DFT results

Formula, Space group, System, observed, Functional, Mean atomic volume [Å³ per atom]
IrPd₈Au₃Sb₁₂, P-31m, -, -, r2SCAN meta-GGA, 21
MoPd₂, C2/m, -, -, r2SCAN meta-GGA, 15
Sr₃Ga₃Sn₂TaO₁₄, P321, -, -, HSE06 hybrid DFT, 14
CaHf₂ZrN₄, P2/m, -, -, r2SCAN meta-GGA, 12
V₄Sb₇Se₁₇, P1, -, -, r2SCAN+D4, 26
Si₁₂O₂₃, P2, -, -, r2SCAN meta-GGA, 13
TmLuCl6, R-3, -, -, r2SCAN meta-GGA, 27
Zn₈Al₈BiAs₇S₈, Cm, -, -, r2SCANh, 22
Sr₃LuScO₆, C2, -, -, r2SCAN meta-GGA, 16
trirutile Cr₂MoO₆, -, -, -, r2SCAN+U, 10
Pr₃Nd₂Ge₃, P6₃/mcm, -, -, r2SCAN meta-GGA, 29
Cd₂HfSiO₆, P2₁/c, -, -, r2SCAN meta-GGA, 11
Cu2ReCl6, P21/c, -, -, r2SCAN+rVV10, 21
Co2AlSi3, Pn-3m, -, -, r2SCAN meta-GGA, 13
rhombohedral lead scandium niobate, R3, -, -, HSE06 hybrid DFT, 14
SrNiO2, Cmcm, no spin, SrNiO2 (Cmcm): volume = 14.34 Å³/atom (diffraction), r2SCAN meta-GGA, 14
Cs₂Pt₄Ge₃Si, Pnma, -, -, r2SCAN meta-GGA, 26
Ti6Mo2N9, Imm2, -, -, r2SCAN meta-GGA, 10
PdIn₂, Fm-3m, -, -, r2SCAN meta-GGA, 22
AgInTeS, I2₁2₁2₁, -, -, HSEsol, 28
NaIr₄GaAl₂Ge, P4/nmm, -, -, r2SCAN+rVV10, 15
PbCu₁₆Zn₈Si₇Te₃₂, P-42m, -, -, HSEsol, 26
Ta₂MnCo₃, P6₃/mmc, -, -, r2SCAN meta-GGA, 13
Mg₅HfNb₅BO₂₁, Cc, -, -, r2SCANh, 13
Pb₂₁RhV₆O₂₈(PO₄)₇, R3, -, -, r2SCAN+rVV10, 14
Zr2ON2, Ibca, -, -, r2SCAN meta-GGA, 13
CsAg7Bi8F32, P4/mmm, no spin, -, r2SCAN0, 16
MgPt₂Al₂, I4/mmm, -, -, DFT (PBEsol), 15
PbGd₈O₁₃, P2₁/m, -, -, r2SCAN meta-GGA, 15
CaZn₂AsN, Cmcm, -, -, r2SCAN meta-GGA, 16
Th₃Ni₃Sb₄, I-43d, -, -, r2SCAN meta-GGA, 22
Li₂MnP₄O₁₂, Pnma, -, "volume = 11.62 Å³/atom (296 K, diffraction)", r2SCAN+U, 12